Q: What does r2SCAN give for the V_Br^0 defect (5-fold site) in RbCu2Br3 [Cmcm, no. 63] (supercell size: 24 atoms, reference: pure elements)?
A: The formation energy is 3.6 eV.

Task: estimate the HSE06 result for MnCo2Sn [P4/mmm, no. 123] (remark: doubtful: it includes the strain energy of another functional's geometry).
Answer: formation energy -0.1 eV/atom
As measured, MnCo2Sn (Fm-3m) has a formation enthalpy of -62.41 kJ/mol (powder, 298 K, high-temperature direct synthesis calorimetry).

Task: estimate the HSE06 result for the (0 1 0) face of RuCo4Ni [Amm2, no. 38] (5.0 Å thick film).
Answer: net magnetic moment 1.8 μB/atom

Q: What does HSE06 give for the (1 0 0) face of RbSnCl3 [P21/m, no. 11] (5.5 Å thick film)?
A: The theoretical smallest direct gap is 4.630 eV.

Q: What does CHGNet 0.3.0 (machine-learned potential) give for Ta2VO6 [C2/m, no. 12]?
A: The volume is 13 Å³/atom.
When Ta2VO6 (P42/mnm) is measured, the volume is 11.05 Å³/atom (diffraction).

Q: What does LDA give for Au2AgIn2Sn [P-4m2] (remark: doubtful)?
A: The density of states within about 0.4 eV of the Fermi level is 0.393 states/eV per atom.

Q: What does r2SCAN give for a neutral He interstitial in PuCl3 [P63/m] (24-atom cell, Pu-rich) (remark: doubtful: it includes the strain energy of another functional's geometry)?
A: The formation energy is 0.1 eV.

Q: What does r2SCAN give for ZnSnP2O8 [C2/m]?
A: The lattice constant a is 7.930 Å, the lattice constant b is 5.290 Å, the lattice constant c is 6.650 Å, the density is 4.460 g/cm³, the mean distance to the nearest neighbour is 1.600 Å and the mean distance from Zn to its 6 nearest neighbours is 2.163 Å.